Simulation summary

1. CoNi2SiGe5 (Imm2, orthorhombic): PBE crystallographic density Dx 6.886 g/cm^3, average nearest-neighbour interatomic distance 2.425 Å, lattice parameter a 4.010 Å, lattice parameter b 12.01 Å, unit-cell parameter c 5.682 Å, mean interatomic distance between silicon and its 4 nearest neighbouring atoms 2.414 Å
2. spinel cadmium orthosilicate: PBEsol crystallographic density Dx 6.372 g/cm^3, average nearest-neighbour interatomic distance 1.852 Å, lattice parameter a 8.709 Å, mean interatomic distance between silicon and its 4 nearest neighbouring atoms 1.670 Å
3. silicon carbide (SiC) (Cm, monoclinic): r2SCAN crystallographic density Dx 3.016 g/cm^3, average nearest-neighbour interatomic distance 1.809 Å, lattice parameter a 11.37 Å, lattice parameter b 3.093 Å, unit-cell parameter c 5.071 Å, lattice parameter β (conventional cell) 98.14 ° [observed: SiC (phase not stated): density = 3.17 g/cm³ (293 K)]
4. CaMg3F8 (Pm-3m, cubic): r2SCAN crystallographic density Dx 3.404 g/cm^3, average nearest-neighbour interatomic distance 2.173 Å, lattice parameter a 5.056 Å, mean interatomic distance between calcium and its 8 nearest neighbouring atoms 2.267 Å, mean interatomic distance between magnesium and its 8 nearest neighbouring atoms 2.165 Å
5. Pb2Sb3AsO12 (P312, trigonal): PBEsol crystallographic density Dx 6.829 g/cm^3, average nearest-neighbour interatomic distance 2.009 Å, lattice parameter a 5.222 Å, unit-cell parameter c 10.78 Å, mean interatomic distance between arsenic and its 6 nearest neighbouring atoms 1.881 Å, mean interatomic distance between antimony and its 6 nearest neighbouring atoms 1.996 Å
6. ZrCl4 (P2/c): PBE+D3(BJ) crystallographic density Dx 2.809 g/cm^3, lattice parameter a 6.324 Å, lattice parameter b 7.407 Å, unit-cell parameter c 6.208 Å, lattice parameter β (conventional cell) 108.6 °, mean interatomic distance between zirconium and its 6 nearest neighbouring atoms 2.501 Å [observed: density = 2.8 g/cm³ (298 K), a = 6.361, b = 7.407, c = 6.256 Å (X-ray diffraction, on the paper's own axes)]
7. SiGe7 (P-43m, cubic): PBE crystallographic density Dx 4.739 g/cm^3, average nearest-neighbour interatomic distance 2.465 Å, lattice parameter a 5.728 Å, mean interatomic distance between silicon and its 4 nearest neighbouring atoms 2.450 Å, mean interatomic distance between germanium and its 4 nearest neighbouring atoms 2.485 Å
8. VO2 (I41/amd): LDA crystallographic density Dx 4.464 g/cm^3, average nearest-neighbour interatomic distance 1.885 Å, mean interatomic distance between vanadium and its 6 nearest neighbouring atoms 1.892 Å [observed: VO2 (P21/c): density = 4.65 g/cm³ (specific gravity)]
9. Zn2SO (P4/mmm, tetragonal): PBEsol crystallographic density Dx 5.772 g/cm^3, average nearest-neighbour interatomic distance 2.293 Å, mean interatomic distance between oxygen and its 6 nearest neighbouring atoms 2.343 Å, mean interatomic distance between sulfur and its 6 nearest neighbouring atoms 2.343 Å
10. TiGeSi2N4O2 (P1, triclinic): PBE crystallographic density Dx 3.185 g/cm^3, average nearest-neighbour interatomic distance 1.712 Å, lattice parameter a 5.096 Å, lattice parameter b 5.511 Å, unit-cell parameter c 5.529 Å, mean interatomic distance between germanium and its 4 nearest neighbouring atoms 1.834 Å
11. ZrSe2 (P21/c): r2SCAN crystallographic density Dx 5.787 g/cm^3, average nearest-neighbour interatomic distance 2.670 Å, lattice parameter a 6.453 Å, lattice parameter b 6.720 Å, unit-cell parameter c 6.682 Å, lattice parameter β (conventional cell) 99.28 ° [observed: ZrSe2 (hexagonal, P-3m1): density = 5.48 g/cm³]
12. Mg2ZnCd3SSe5 (P3m1): PBE crystallographic density Dx 4.475 g/cm^3, average nearest-neighbour interatomic distance 2.580 Å, lattice parameter a 4.243 Å, unit-cell parameter c 20.90 Å, mean interatomic distance between zinc and its 4 nearest neighbouring atoms 2.515 Å, mean interatomic distance between cadmium and its 4 nearest neighbouring atoms 2.644 Å
13. HfZr7O16 (P1): PBEsol crystallographic density Dx 6.391 g/cm^3, average nearest-neighbour interatomic distance 2.099 Å, lattice parameter a 5.187 Å, lattice parameter b 5.290 Å, unit-cell parameter c 10.16 Å, mean interatomic distance between hafnium and its 7 nearest neighbouring atoms 2.134 Å
14. Ga2In2AsPSb2 (Pm, monoclinic): PBE crystallographic density Dx 5.145 g/cm^3, average nearest-neighbour interatomic distance 2.546 Å, mean interatomic distance between arsenic and its 4 nearest neighbouring atoms 2.637 Å, mean interatomic distance between phosphorus and its 4 nearest neighbouring atoms 2.561 Å
15. Sc6TiAlN8 (Fm-3m, cubic): PBEsol crystallographic density Dx 4.490 g/cm^3, average nearest-neighbour interatomic distance 2.193 Å, lattice parameter a 8.774 Å, mean interatomic distance between aluminum and its 6 nearest neighbouring atoms 2.193 Å, mean interatomic distance between titanium and its 6 nearest neighbouring atoms 2.194 Å
16. SbI3Cl3F5 (P1): PBE+D3(BJ) crystallographic density Dx 3.607 g/cm^3, average nearest-neighbour interatomic distance 2.139 Å, lattice parameter a 6.260 Å, lattice parameter b 6.337 Å, unit-cell parameter c 8.210 Å, mean Cl NN distance 2.353 Å
17. Hf3ZrO4S2Te2 (P1, triclinic): LDA crystallographic density Dx 8.692 g/cm^3, average nearest-neighbour interatomic distance 2.264 Å, lattice parameter a 5.753 Å, lattice parameter b 5.759 Å, unit-cell parameter c 5.826 Å, mean interatomic distance between zirconium and its 3 nearest neighbouring atoms 2.122 Å
18. barium nonahydridorhenate (BaReH9) (P6_3/mmc, hexagonal): PBE crystallographic density Dx 4.768 g/cm^3, average nearest-neighbour interatomic distance 1.797 Å, lattice parameter a 5.255 Å, unit-cell parameter c 9.688 Å, mean interatomic distance between barium and its 18 nearest neighbouring atoms 2.865 Å [observed: density = 4.86 g/cm³, a = 5.287, c = 9.323 Å (powder, X-ray diffraction)]
19. InAl3O6 (Cm, monoclinic): PBEsol crystallographic density Dx 4.575 g/cm^3, average nearest-neighbour interatomic distance 1.823 Å, lattice parameter a 12.24 Å, lattice parameter b 3.047 Å, unit-cell parameter c 5.825 Å, lattice parameter β (conventional cell) 103.0 °
20. Ir2MoWO10 (Cm): PBEsol crystallographic density Dx 7.528 g/cm^3, average nearest-neighbour interatomic distance 1.886 Å, lattice parameter a 7.827 Å, lattice parameter b 7.530 Å, unit-cell parameter c 6.473 Å, lattice parameter β (conventional cell) 107.6 °
21. FeCoPdNi (Pm, monoclinic): PBEsol crystallographic density Dx 9.847 g/cm^3, average nearest-neighbour interatomic distance 2.442 Å, lattice parameter a 6.045 Å, lattice parameter b 2.670 Å, unit-cell parameter c 9.199 Å, lattice parameter β (conventional cell) 107.5 °
22. Ge3SnSi2N8 (Pm, monoclinic): PBEsol crystallographic density Dx 4.873 g/cm^3, average nearest-neighbour interatomic distance 1.802 Å, lattice parameter a 7.945 Å, lattice parameter b 3.077 Å, unit-cell parameter c 8.068 Å, lattice parameter β (conventional cell) 119.3 °
23. BaGeO3 (P63/mmc): PBEsol crystallographic density Dx 6.123 g/cm^3, lattice parameter a 5.723 Å, unit-cell parameter c 4.932 Å, mean interatomic distance between germanium and its 6 nearest neighbouring atoms 1.925 Å [observed: BaGeO3 (hexagonal): density = 4.73 g/cm³]
24. CuIr (P4/mmm, tetragonal): PBEsol crystallographic density Dx 16.44 g/cm^3, average nearest-neighbour interatomic distance 2.627 Å, mean interatomic distance between iridium and its 12 nearest neighbouring atoms 2.634 Å, mean interatomic distance between copper and its 12 nearest neighbouring atoms 2.634 Å